| formula | symmetry | case | observed | method | result |
|---|---|---|---|---|---|
| Ir2Ni2Cu2AlGa5 | I4mm | at 4 GPa | - | r2SCAN | mean density of states in a window of roughly ±0.4 eV centred on E_F 0.278 states/eV per atom |
| platinum monosulfide | F-43m, cubic | - | PtS (P42/mmc): volume = 18.36 Å³/atom (diffraction) | SOGGA | volume 19 A^3/atom |
| Zn5CdSiO8 | Immm | - | - | HSE06 | computed direct band gap 2.430 eV; median optical transition energy E_med 10.97 eV |
| delafossite cuprous aluminate | R-3m, rhombohedral | ε_[1-100] = +2%, uniaxial | - | HSE06 | computed VBM–CBM gap 3.5 eV |